DFT results

When AgCuRu [P3m1] is calculated with DFT-r2SCAN, the elastic constant C13 is 103.7 GPa, the elastic constant C33 is 264.9 GPa, the elastic constant C44 is 49.98 GPa, the Drude plasma energy (mean over directions) is 6.189 eV, the Drude plasma energy (in the basal plane) is 6.834 eV and the Drude plasma energy (along c) is 4.640 eV.
When TiMoN2 [P-6m2] is calculated with DFT-r2SCAN, the elastic constant C13 is 137.0 GPa, the elastic constant C33 is 750.6 GPa, the elastic constant C44 is 215.4 GPa, the Drude plasma energy (mean over directions) is 2.007 eV, the Drude plasma energy (in the basal plane) is 2.268 eV and the resistivity times mean free path, ρλ (mean over directions) is 31.02 10⁻¹⁶ Ω m².
We ran DFT-PBEsol on NbTiCN [P3m1] and found that its elastic constant C13 is 106.4 GPa, its elastic constant C33 is 736.8 GPa, its elastic constant C44 is 52.47 GPa, its Drude plasma energy (mean over directions) is 3.784 eV, its Drude plasma energy (in the basal plane) is 4.097 eV and its Drude plasma energy (along c) is 3.062 eV.
When Ir3Ti [I4/mmm] is calculated with DFT-PBEsol, the elastic constant C13 is 229.1 GPa, the elastic constant C33 is 508.4 GPa, the elastic constant C44 is 228.6 GPa, the Drude plasma energy (mean over directions) is 5.124 eV, the Drude plasma energy (in the basal plane) is 5.109 eV and the Drude plasma energy (along c) is 5.152 eV.
We ran DFT-PBEsol on L10 AuCu [P4/mmm] and found that its elastic constant C13 is 167.9 GPa, its elastic constant C33 is 181.2 GPa, its elastic constant C44 is 79.15 GPa, its Poisson's ratio (Hill average) is 0.402, its longitudinal speed of sound in a polycrystal is 3.824 km/s and its transverse speed of sound in a polycrystal is 1.546 km/s.
We ran DFT-PBEsol on ordered Hg0.5Zn0.5S [P3m1] and found that its elastic constant C13 is 47.85 GPa, its elastic constant C33 is 127.9 GPa, its elastic constant C44 is 19.84 GPa, its Poisson's ratio (Hill average) is 0.349, its longitudinal speed of sound in a polycrystal is 3.947 km/s and its transverse speed of sound in a polycrystal is 1.902 km/s.
When calcium carbodiimide [R-3m] (-0.8% (0001) biaxial strain) is calculated with DFT-PBEsol, the elastic constant C13 is 59.73 GPa, the elastic constant C33 is 222.5 GPa, the elastic constant C44 is 6.17 GPa, the energy relative to the unstrained cell is 0.760 meV/atom, the mean in-plane stress, positive in tension is -0.909 GPa and the Poisson's ratio (Hill average) is 0.386.
We ran DFT-PBEsol on Ca2PBr [R-3m] and found that its elastic constant C13 is 21.42 GPa, its elastic constant C33 is 57.78 GPa, its elastic constant C44 is 20.99 GPa, its Poisson's ratio (Hill average) is 0.243, its longitudinal speed of sound in a polycrystal is 4.800 km/s and its transverse speed of sound in a polycrystal is 2.796 km/s.
When CaCS3 [R-3c] is calculated with DFT-PBEsol, the elastic constant C13 is 33.25 GPa, the elastic constant C33 is 36.03 GPa, the elastic constant C44 is 15.74 GPa, the Poisson's ratio (Hill average) is 0.362, the longitudinal speed of sound in a polycrystal is 4.976 km/s and the transverse speed of sound in a polycrystal is 2.315 km/s.
When TiMo2 [I4/mmm] is calculated with DFT-PBE, the elastic constant C13 is 118.8 GPa, the elastic constant C33 is 316.3 GPa, the elastic constant C44 is 67.40 GPa, the Poisson's ratio (Hill average) is 0.306, the longitudinal speed of sound in a polycrystal is 6.083 km/s and the transverse speed of sound in a polycrystal is 3.217 km/s.
When 4H-gold is calculated with DFT-r2SCAN, the elastic constant C13 is 128.4 GPa, the elastic constant C33 is 188.8 GPa, the elastic constant C44 is 15.06 GPa, the Poisson's ratio (Hill average) is 0.436, the longitudinal speed of sound in a polycrystal is 3.111 km/s and the transverse speed of sound in a polycrystal is 1.048 km/s. Experiment gives Au (Fm-3m) a longitudinal speed of sound of 3.24 km/s (approximate) and a transverse speed of sound of 1.2 km/s (polycrystal, 295 K). Experiment gives Au (phase not stated) a Poisson's ratio of 0.42 (298 K, 99.8% purity).
We ran DFT-PBEsol on Al2CuIr [P4/mmm] and found that its elastic constant C13 is 158.5 GPa, its elastic constant C33 is 278.5 GPa, its elastic constant C44 is 119.0 GPa, its Drude plasma energy (mean over directions) is 6.314 eV, its Drude plasma energy (in the basal plane) is 6.853 eV and its Drude plasma energy (along c) is 5.069 eV.
We ran DFT-PBEsol on LiRbSe [P4/nmm] and found that its elastic constant C13 is 15.76 GPa, its elastic constant C33 is 35.49 GPa, its elastic constant C44 is 11.42 GPa, its Poisson's ratio (Hill average) is 0.249, its longitudinal speed of sound in a polycrystal is 3.419 km/s and its transverse speed of sound in a polycrystal is 1.978 km/s.
We ran DFT-PBEsol on hexagonal zinc(II) sulfide and found that its elastic constant C13 is 47.28 GPa, its elastic constant C33 is 151.2 GPa, its elastic constant C44 is 28.33 GPa, its Poisson's ratio (Hill average) is 0.313, its longitudinal speed of sound in a polycrystal is 5.434 km/s and its transverse speed of sound in a polycrystal is 2.833 km/s. When ZnS (P63mc) is measured, the C13 is 50.9 GPa, the C33 is 140.8 GPa, the C44 is 29 GPa (single crystal, ultrasonic) and the Poisson's ratio is 0.31 (single crystal). When ZnS (F-43m) is measured, the transverse speed of sound is 2.78 km/s (from the shear modulus and density). When ZnS (sphalerite, F-43m) is measured, the longitudinal speed of sound is 5.36 km/s.
We ran DFT-PBEsol on ScYGaN3 [P3m1] and found that its elastic constant C13 is 100.6 GPa, its elastic constant C33 is 378.6 GPa, its elastic constant C44 is 79.79 GPa, its Poisson's ratio (Hill average) is 0.318, its longitudinal speed of sound in a polycrystal is 7.192 km/s and its transverse speed of sound in a polycrystal is 3.717 km/s.
We ran DFT-PBEsol on ordered Ga0.5Al0.5N [P3m1] and found that its elastic constant C13 is 98.33 GPa, its elastic constant C33 is 381.0 GPa, its elastic constant C44 is 96.96 GPa, its Poisson's ratio (Hill average) is 0.260, its Vickers hardness (empirical estimate) is 16.93 GPa and its longitudinal speed of sound in a polycrystal is 8.545 km/s.
We ran DFT-PBEsol on MoTiGe [P3m1] and found that its elastic constant C13 is 134.1 GPa, its elastic constant C33 is 232.6 GPa, its elastic constant C44 is 42.52 GPa, its Drude plasma energy (mean over directions) is 3.361 eV, its Drude plasma energy (in the basal plane) is 3.174 eV and its Drude plasma energy (along c) is 3.709 eV.
When Ga2AgTi [I-4m2] is calculated with DFT-PBEsol, the elastic constant C13 is 80.75 GPa, the elastic constant C33 is 157.6 GPa, the elastic constant C44 is 39.91 GPa, the Drude plasma energy (mean over directions) is 4.846 eV, the Drude plasma energy (in the basal plane) is 4.355 eV and the Drude plasma energy (along c) is 5.702 eV.
When HfTiCN [P4/mmm] is calculated with DFT-PBEsol, the elastic constant C13 is 106.9 GPa, the elastic constant C33 is 555.0 GPa, the elastic constant C44 is 173.4 GPa, the Drude plasma energy (mean over directions) is 5.965 eV, the Drude plasma energy (in the basal plane) is 5.891 eV and the Drude plasma energy (along c) is 6.112 eV.
When InCu2Au [P-3m1] is calculated with DFT-PBEsol, the elastic constant C13 is 107.5 GPa, the elastic constant C33 is 199.8 GPa, the elastic constant C44 is 49.86 GPa, the Drude plasma energy (mean over directions) is 7.719 eV, the Drude plasma energy (in the basal plane) is 8.102 eV and the Drude plasma energy (along c) is 6.887 eV.
When MoNbN [P3m1] is calculated with DFT-PBEsol, the elastic constant C13 is 234.7 GPa, the elastic constant C33 is 423.3 GPa, the elastic constant C44 is 93.03 GPa, the Drude plasma energy (mean over directions) is 6.481 eV, the Drude plasma energy (in the basal plane) is 6.204 eV and the Drude plasma energy (along c) is 7.001 eV.
When breithauptite (NiSb) [P63/mmc] is calculated with DFT-PBEsol, the elastic constant C13 is 90.66 GPa, the elastic constant C33 is 203.3 GPa, the elastic constant C44 is 69.79 GPa, the Drude plasma energy (mean over directions) is 6.356 eV, the Drude plasma energy (in the basal plane) is 6.540 eV and the Drude plasma energy (along c) is 5.970 eV.
When Al2RhTi [P3m1] is calculated with DFT-r2SCAN, the elastic constant C13 is 104.3 GPa, the elastic constant C33 is 260.1 GPa, the elastic constant C44 is 66.50 GPa, the Drude plasma energy (mean over directions) is 3.768 eV, the Drude plasma energy (in the basal plane) is 4.022 eV and the Drude plasma energy (along c) is 3.201 eV.
When AlGa2N3 [P3m1] is calculated with DFT-PBEsol, the elastic constant C13 is 86.69 GPa, the elastic constant C33 is 405.9 GPa, the elastic constant C44 is 93.83 GPa, the Poisson's ratio (Hill average) is 0.262, the Vickers hardness (empirical estimate) is 16.49 GPa and the longitudinal speed of sound in a polycrystal is 8.074 km/s.